compound  space group  system  method  remark  result  experimental value
MgZn2O3 (010)  Imm2  9.7 Å thick film  HSE06@PBE  -  ionization potential 7.60 eV  -
PdNiGe  Pmn21  (100) surface, 7.8 Å film  DFT-PBEsol  -  surface energy 1.49 J/m2  -
GeBiTe2  R-3m  -  vdW-DF-cx  doubtful: it includes the strain energy of another functional's geometry  formation energy -0.08 eV/atom  -
Na2CdSnS4 (001)  I-42m  13.1 Å thick film  DFT-PBE  -  computed band gap 0.73 eV  -
Co8Si2VGe  Pm  -  DFT-PBE  doubtful: it includes the strain energy of another functional's geometry  formation energy -0.26 eV/atom  -
KCaCO3F  P-6m2  (11-20) surface, 5.1 Å film  DFT-PBEsol  -  surface energy 0.45 J/m2  -
PbSnSe2  R-3m  (11-20) surface, 4.3 Å film  SevenNet-l3i5 (machine-learned potential)  -  surface energy 0.14 J/m2  -
tantalum(IV) selenide (TaSe2)  P63/mmc  sulfur on the selenium site (S(Se)), site fraction 1/16  PBE+D3(BJ)  -  lattice constant a 3.415 Å; lattice constant c 12.63 Å; mean distance from the doped site to its 3 nearest neighbours 2.455 Å; change in volume per atom -0.659 %  -
beta-gallium monoselenide  P63/mmc  neutral gallium-on-selenium antisite (Ga(Se)), 32-atom host supercell  PBEsol+D3(BJ)  doubtful: the moment doesn't fit the electron count, so bands are partly filled on this k-mesh  net spin moment of the cell 0.777 μB; largest spin moment on one atom 0.146 μB  -
α-Ga4GeO8  C2/m  neutral Ga vacancy (6-fold site), 26-atom cell, from the pure elements  MACE-MPA-0+D3(BJ) (machine-learned potential)  -  formation energy 9.96 eV  -
chalcopyrite LiInTe2  I-42d  (110) surface, 9.2 Å film  DFT-PBE  -  ionization potential 5.60 eV  -
W2S3Se  Pmm2  neutral sulfur vacancy defect (v(S)) (site 1 of 3), 24-atom supercell, elemental reference states  PBE+D3(BJ)  -  formation energy 3.41 eV  -
WGe  P213  -  DFT-PBEsol  doubtful: it includes the strain energy of another functional's geometry  formation energy 0.07 eV/atom  -
orthorhombic germanium(II) sulfide  Pnma  2D form, 3-layer  DFT-PBE  -  ionization potential 4.99 eV  GeS (orthorhombic layered, Pnma): ionisation energy = 5.74 eV (XPS)
MgGe2Br6  P-3m1  neutral Mg-on-Ge antisite, 36-atom cell  rVV10  -  mean outward shift of the defect site's first shell of neighbours -0.132 Å; largest shift of a host atom 0.133 Å  -
FeCoNi (100)  I4mm  4.9 Å thick film  DFT-r2SCAN  -  magnetic moment 1.84 μB/atom  -
TaZrS4  P2/m  -  vdW-DF-cx  -  density of states within about 0.4 eV of the Fermi level 0.352 states/eV per atom  -
SrBi2O6  P-31m  -  DFT-PBEsol  -  static dielectric constant 11.6  -
24H-cadmium diiodide  -  2D form, 1L nanosheet  PBE0@PBE  -  computed band gap 4.10 eV  bulk CdI2 (hexagonal): band gap = 3.47 eV
InGaAsSb (11-20)  P3m1  4.3 Å thick film  DFT-r2SCAN  -  ionization potential 5.41 eV  -
copper chromium disulfide (CuCrS2)  R3m  (11-20) facet, 6.9 Å thick film  DFT-r2SCAN  -  largest spin moment on one atom 2.973 μB  -
rutile-type chromium(IV) oxide  -  neutral hydrogen interstitial (H(i)), 24-atom host supercell, Cr-rich regime  AM05  doubtful: it includes the strain energy of another functional's geometry  formation energy -0.78 eV  -
Fe2Co3Ni3  P-4m2  palladium on the nickel site (Pd(Ni)) (next to 4 Co, 4 Fe and 4 Ni), doped with 16.7% palladium  revPBE  -  density of states within about 0.4 eV of the Fermi level 0.841 states/eV per atom; spin polarisation near the Fermi level -60.21 %; net spin moment of the cell 24.71 μB; largest spin moment on one atom 2.890 μB  -
gallium bismide (GaBi)  P4/nmm  (001) facet, 4.7 Å thick film  DFT-PBE  doubtful: it includes the strain energy of another functional's geometry  surface energy 0.15 J/m2  -
Y2TaNbO8  C2  neutral oxygen vacancy defect (v(O)) (site 3 of 4), 24-atom host supercell  DFT-PBE  -  largest shift of a host atom 0.257 Å  -
Sc2Ge2Se5  P-3m1  sheet, 1 layer  rev-vdW-DF2  -  mean distance to the nearest neighbour 2.717 Å; height between the outermost atoms 12.81 Å; lattice constant a 3.913 Å  -
Ni3In2Bi2  C2/m  -  SevenNet-l3i5 (machine-learned potential)  -  lowest optical phonon at the zone centre (negative if imaginary) 63.86 cm⁻¹  -
Zr3Ti2Si3  P63/mcm  -  DFT-PBEsol  -  density of states within about 0.4 eV of the Fermi level 0.580 states/eV per atom  -
InGa2SbAs2  P3m1  cadmium on the gallium site (Cd(Ga)) (next to 1 As and 3 Sb), doped with 25% cadmium  DFT-PBEsol  -  density of states within about 0.4 eV of the Fermi level 0.159 states/eV per atom  -
Al2Ga3P5 (100)  I-4m2  5.8 Å thick film  DFT (LDA)  -  computed smallest direct gap 0.625 eV  -
Mg2AsI (11-20)  R3m  4.4 Å thick film  DFT (LDA)  -  electron affinity 3.65 eV  -
TaCo2Al  P4/mmm  copper on the cobalt site (Cu(Co)), doped with 12.5% copper  DFT-PBEsol  -  density of states within about 0.4 eV of the Fermi level 0.691 states/eV per atom  -